First-principles data

DFT (r2SCAN) run on tetragonal AgMg₄Rh (P4/mmm) finished: resistivity at 300 K = 6 μΩ cm
hybrid DFT (HSE06) run on orthorhombic Ba₂GeS₄ (Ama2) (remark: doubtful: it includes the strain energy of another functional's geometry) finished: energy of formation = -1.6 eV per atom
rSCAN run on AgCuHgGeS4 (I-4) finished: volume = 21 Å³ per atom
hybrid DFT (HSE06) run on tetragonal BaCu₂O₂ (I4₁/amd), +1.5% shear deformation between [100] and [001] finished: calculated smallest direct gap = 2.605 eV, energy relative to the unstrained cell = 0.255 meV/atom, shear stress = 0.328 GPa
DFT-PBEsol run on orthorhombic Ir₅V (Cmmm) finished: bulk modulus = 363 GPa
DFT (r2SCAN) run on tetragonal C₃NbSi₂ (I4̄m2) (remark: doubtful) finished: resistivity from phonons at 300 K (in the basal plane) = 107.2 μΩ cm, resistivity from phonons at 300 K (along c) = 304.0 μΩ cm, electron-phonon coupling constant λ = 1.322, electrons' mean free path at 300 K = 1.444 nm
DFT-PBEsol run on trigonal copper indium disulfide (P3m1) (remark: without LO-TO splitting) finished: top optical phonon = 329 cm⁻¹ [observed: CuInS2 (I-42d): highest zone-centre phonon 328 cm⁻¹ (infrared spectroscopy)]
r2SCAN+SOC run on orthorhombic AsCsKMg₂Sb (Imm2) finished: hole mass (harmonic mean over directions) = 0.553 m_e, energy of mixing from CsKMg2Sb2 and CsKMg2As2 in the P4mm structure = 9.308 meV/atom